Formula, Space group, Method, Volume per atom [Å³/atom], expt.
Cu2FeCrO4, "P-3m1, no. 164", r2SCAN+U, 11.2, -
ScZr2Sb2, "P4/mbm, no. 127", r2SCAN meta-GGA, 23.0, -
TlAuPuSe3, "Cmcm, no. 63", r2SCAN+rVV10, 26.3, -
TbNi2Ge2, "I4/mmm, no. 139", r2SCAN meta-GGA, 15.9, -
Ca5GeBi2, "Pnma, no. 62", r2SCAN+rVV10, 30.9, -
TaNb5Sb2, P-4m2, r2SCAN meta-GGA, 18.4, -
Cs3ScTa2O8, "P-3m1, no. 164", r2SCAN meta-GGA, 19.5, -
Sn3AsTe2, "I4/mmm, no. 139", r2SCAN+rVV10, 28.8, -
CrPt2, I4/mmm, r2SCAN meta-GGA, 14.5, -
Hf3N4, Pnma, r2SCAN meta-GGA, 12.1, Hf3N4 (I-43d): volume 10.75 Å³/atom (diffraction)
YbCu2Mo3O12, "P2_1/m, no. 11", r2SCAN+U, 13.5, volume 13.51 Å³/atom (diffraction)
ScZr2Pt, "Immm, no. 71", r2SCAN meta-GGA, 20.3, -